compound & symmetry & system & theory & remark & result & expt. \\
\hline
ceria (CeO2) & Fm-3m & (111) surface, 6.2 Å film & DFT-PBE & - & computed energy gap 1.68 eV & bulk CeO2 (cubic, Fm-3m): band gap = 3.2 eV \\
BN & P-6m2 & sheet, 1 layer & LDA (VWN) & - & computed energy gap 4.55 eV & BN (P-6m2): optical gap = 5.83 eV (film, 1 layer, UV-vis absorption) \\
rhombohedral InBP$_2$ & R3m & - & r2SCAN+SOC & doubtful: the gap is so narrow that the bands may be crossed or inverted & computed E$_g$ (direct) 0.461 eV & - \\
epsilon-hafnium dihydride & - & neutral H interstitial (H$_{\mathrm{i}}$), supercell size: 48 atoms, chemical potential limit: H-rich & PET-OMAD-S (machine-learned potential) & - & E$_{form}$ 0.26 eV & - \\
tetragonal NaAlGe & P4/nmm & (100) surface, 4.2-Å-thick slab & RPBE & - & VBM depth below vacuum 3.05 eV & - \\
trigonal Sn$_3$SeTe$_2$ & P-3m1 & Br dopant on a Se site (BrSe), 1-in-4 replacement & AM05 & - & computed E$_{LUMO}$ − E$_{HOMO}$ 0.000 eV & - \\
monoclinic Si$_5$C$_2$Ge$_3$ & Cm & - & DFT (r2SCAN) & - & unit-cell parameter a 11.73 Å; lattice constant b 3.567 Å; c 8.850 Å & - \\
Mg2Ge3O8 & - & (100) film, about 10 Å thick (on the ordered crystal's own axes) & DFT (LDA) & doubtful: the cell isn't fully relaxed & VBM depth below vacuum 5.65 eV & - \\
CsTeSeO6 & Imma & neutral Te vacancy, 36-atom cell & DFT-PBE & - & average displacement of first-nearest-neighbor atoms away from the defect site 0.123 Å; max. displacement of host atoms 0.321 Å & - \\
MnP-type palladium monogermanide & - & (010) surface, 7.1-Å-thick slab & optB88-vdW & - & mean density of states in a window of roughly ±0.4 eV centred on E$_F$ 0.421 states/eV per atom & - \\
monoclinic GeSiO$_4$ & P2/c & (001) surface, 9.3-Å-thick slab & HSE06@PBE & - & computed energy gap 5.35 eV & - \\
rock-salt magnesium oxide & - & (001) surface, 8.5-Å-thick slab & DFT-PBE & - & γ$_{surf}$ 0.90 J m⁻² & surface energy = 1.2 J/m² ((001) face, extrapolated to 0 K, cleavage or contact angle) \\